DFT (PBEsol) gives the (010) surface of Ag2Te3S (Cc) (6.0 Å film) a mean nearest-neighbor separation of 2.582 Å, a film thickness t from the outermost nuclear positions of 3.993 Å and a shortest interatomic contact of 2.444 Å.
r2SCAN+rVV10 predicts that Al4Cu2Co (R-3m) (remark: doubtful: it includes the strain energy of another functional's geometry) has a formation enthalpy of -0.1 eV atom⁻¹.
hybrid DFT (HSE06) predicts that the (110) facet of ZnRhScMg (F-43m) (9.0 Å film) has a N(E) within ~0.2 eV of EF of 0.527 states/eV per atom.
EAM (force field) gives Ni8PtCo2 (C2/m) a cell volume per atom of 11 Å³ per atom.
hybrid DFT (HSE06) predicts that the (110) facet of CuMoTi2 (Fm-3m) (8.7 Å film) has a theoretical Eg of 0.0 eV.
DFT (PBEsol) gives spinel GeCu2O4 (remark: not the ground state; doubtful: it relaxed to a cell whose proportions differ from the given one's by over 8%) a N(E) within ~0.4 eV of EF of 0.318 states/eV per atom, a spin polarization near the Fermi level of -1.31 % and a largest local spin magnetic moment μ_spin of 0.493 μB. Measurements on it find an ordered moment of 0.89 μB (for Cu, 2 K, neutron powder diffraction).
PBEsol+DMFT gives NbV3As4Te4 (C2) a highest long-lived on-site d-electron moment in the paramagnetic (PM) phase of 1.197 μB, a largest instantaneous d-shell magnetic moment of 2.178 μB and a QP mass enhancement of 1.855.
hybrid DFT (HSE06) gives the (11-20) facet of SrBaNCl (R3m) (3.9 Å film) a theoretical minimum vertical band gap of 1.743 eV.
HISS gives the point defect In_{Tl} in TlKTe2 (I4/mcm) (1 in 8) a theoretical widest DOS gap near the Fermi level EF of 1.146 eV and a theoretical occupied-unoccupied gap of 1.146 eV.
hybrid DFT (HSE06) gives Au2Rb5KBr4 (C2/m) a Debye temperature from elastic constants of 119.8 K.
DFT (r2SCAN) gives the point defect Y_{In}^{×} in InPd4Sc2Y (R-3m) (32-atom cell, from the pure elements) a formation enthalpy of 0.2 eV.
hybrid DFT (HSE06) predicts that a neutral Ti vacancy (13-fold site) in Ti6NiBi2 (P31m) (27-atom cell, from the pure elements) (remark: doubtful: it includes the strain energy of another functional's geometry) has a formation enthalpy of 1.8 eV.
PET-OMat-S (machine-learned potential) predicts that Si substituting for Al in YSc2AlO6 (R3) (1 in 4) has a substitution energy E_sub of 1.7 eV.
DD-RSH-CAM predicts that the point defect Ga_{Pb} in zero-dimensional perovskite tetracesium lead hexabromide (R-3c) (1 in 4) has a theoretical occupied-unoccupied gap of 2.555 eV, a net μ_spin per cell of 1 μB and a largest local spin magnetic moment μ_spin of 0.426 μB.
hybrid DFT (HSE06) gives the point defect N_{i}^{×} in AlZr4As (P4/mcc) (24-atom cell, from the pure elements) (remark: doubtful: it includes the strain energy of another functional's geometry) a formation enthalpy of -1.7 eV.
DFT (r2SCAN) predicts that the (11-20) surface of Ti3Cu4Al2 (P-3m1) (8.5 Å film) has a mean nearest-neighbor separation of 2.537 Å, a film thickness t from the outermost nuclear positions of 6.504 Å and a shortest interatomic contact of 2.494 Å.